Computed values

According to DFT-HSE06, Ir3As2P4 in P21/c has a calculated VBM–CBM gap of 1.2 eV.
According to DFT-HSE06, NaMn4HO4 in I-4 has a calculated VBM–CBM gap of 3.4 eV.
According to DFT-r2SCAN, FeRuP4 in P2/m has a calculated VBM–CBM gap of 0.5 eV.
Experiment gives Cs2TeBr6 (Fm-3m) an optical gap of 1.9 eV (powder, absorption edge). According to HSEsol, vacancy-ordered double perovskite Cs2TeBr6 has a calculated VBM–CBM gap of 2.6 eV.
According to r²SCAN+rVV10, Tl2SiCl6 in P-3m1 has a calculated VBM–CBM gap of 3.1 eV.
At the DFT-r2SCAN level, Lu2Ge2O7 in C2/m shows a calculated VBM–CBM gap of 4.5 eV.
According to DFT-r2SCAN, Li3Tl2 in R-3m has a calculated VBM–CBM gap of 0.0 eV.
When HgTe (F-43m) is measured, the band gap is 0 eV (a semimetal, at an unstated temperature). At the DFT-HSE06 level, HgTe in Pnma shows a calculated VBM–CBM gap of 0.9 eV.
According to DFT-r2SCAN, LiHB2O4 in Pc has a calculated VBM–CBM gap of 7.5 eV.
At the DFT-HSE06 level, CeHg2F8 in I-42m shows a calculated VBM–CBM gap of 3.7 eV.
At the DFT-r2SCAN level, Al2Ge2O7 in C2/c shows a calculated VBM–CBM gap of 4.4 eV.
Measurements on ZnTe (F-43m) find a band gap of 2.25 eV (zinc blende). At the DFT-HSE06 level, ZnTe in F-43m shows a calculated VBM–CBM gap of 2.1 eV.
According to DFT-PBE, Be4OF6 in R3 has a calculated VBM–CBM gap of 8.4 eV.
According to r²SCANh, LiZnAl3P4 in P-43m has a calculated VBM–CBM gap of 2.3 eV.
At the DFT-HSE06 level, SrCuH3 in Pm-3m shows a calculated VBM–CBM gap of 0.0 eV.
At the DFT-HSE06 level, CsNa9Lu10O20 in I-4 shows a calculated VBM–CBM gap of 5.1 eV.